With GGA-PBEsol, we obtain for intermetallic LiMgPt4 (P-6, #174) a mean atomic volume of 15 Å3/atom.

With PET-OMat-S (machine-learned potential), we obtain for ordered Ta0.5Nb0.5N (P-6m2, #187) (biaxially strained by +3.6% in the (10-10) plane) a mean atomic volume of 11 Å3/atom.

With PET-OMat-S (machine-learned potential), we obtain for the platinum bismuth antimonide Pt4Bi7Sb (R3, #146) (biaxially strained by +0.8% in the (0001) plane) a mean atomic volume of 26 Å3/atom.

Calculations on AgFeO2 (Cmcm) (+1% uniaxial strain along [100]) with GGA-PBE yield a unit-cell parameter a of 3.049 Å, a lattice constant b of 5.366 Å, a lattice constant c of 12.45 Å, a theoretical density of 6.380 g/cm³, a mean distance to the closest neighbouring atom of 2.049 Å and a distance from oxygen to the closest atom in its first coordination shell of 2.032 Å. In experiments on unstrained AgFeO2 (delafossite, R-3m), the density is 6.39 g/cm³ (single crystal, Berman balance in toluene).

Calculations on HfMg2SiO6 (Cc, #9) with MACE-MPA-0 (machine-learned potential) (remark: without LO-TO splitting) yield a highest phonon wavenumber at q = 0 (without LO–TO splitting) of 935 cm⁻¹.

Calculations on ordered GeS0.25Se0.75 (Pm, #6) (biaxially strained by +3.6% in the (001) plane) with rev-vdW-DF2 yield a calculated VBM–CBM gap of 0.9 eV. Experimentally, GeS0.25Se0.75 (alloy, Pnma) has a band gap of 1.27 eV (nanostructure, diffuse reflectance).

Calculations on Ga3N2P (P3m1, #156) (biaxially strained by -1.2% in the (0001) plane) with r²SCAN yield a unit-cell parameter a of 3.359 Å, a lattice constant c of 16.97 Å, a theoretical density of 5.371 g/cm³, a mean distance to the closest neighbouring atom of 2.024 Å, a distance from nitrogen to the closest atom in its first coordination shell of 1.944 Å and a longest N bond length in the first coordination shell of 2.029 Å.

With PBE+D3(BJ), we obtain for SnSiO4 (P2) (remark: doubtful: it includes the strain energy of another functional's geometry) a formation energy from the elements of -2.1 eV atom⁻¹.